First-principles data

Compound; Symmetry; Case; Functional; Remark; Result; expt.
MgTe; P4₂/mnm; P = 2 GPa; B1WC; -; volume 32.6 Å³ per atom; MgTe (P63mc) at ambient pressure: volume 32.42 Å³/atom (diffraction)
Hf₂Ti₂CN; Pm; -; r2SCAN+D3(BJ); -; density of states within about 0.2 eV of the Fermi level 0.487 states/eV per atom; -
Cu₃AsTe₂Se₂; C2; -; r²SCAN; -; "shortest distance from As to its first shell of neighbours 2.496 Å; longest distance from As to its first shell of neighbours 2.669 Å"; -
layered hexagonal MgMoN₂; -; +2% axial strain in the [0001] direction; DD-r2SCANH; -; theoretical smallest direct gap 2.344 eV; -
wurtzite BeO; P63mc; +6.75% shear strain between [1-100] and [11-20]; GGA-PBEsol; without LO-TO splitting; highest zone-center phonon frequency 873 cm⁻¹; unstrained BeO (bromellite, P63mc): highest zone-centre phonon 1097 cm⁻¹ (Raman)
BaCd₂F₆; Immm; -; r2SCAN+rVV10; -; volume 14.9 Å³ per atom; -
IBrCl2; P-1; -; DFT-LDA; -; volume 28.4 Å³ per atom; -
NaCu₃TiS₄; P-43m; -; DD-r2SCANH; -; theoretical smallest direct gap 3.405 eV; -
CsHF; C2/m; -; r²SCAN; doubtful; volume 23.6 Å³ per atom; -
CaMg₅N₂Bi₂; I4/mmm; -; PET-OMAD-S (machine-learned potential); -; volume 17.9 Å³ per atom; -
TiCu2Al; Fm-3m; -0.8% biaxial strain in the (001) plane; PET-OMat-S (machine-learned potential); -; "energy relative to the unstrained cell 0.623 meV/atom; mean in-plane stress, positive in tension -0.901 GPa"; -
Hg₃ZnS₄; I-42m; -; GAM; -; lowest optical phonon at the zone centre (negative if imaginary) 29.73 cm⁻¹; -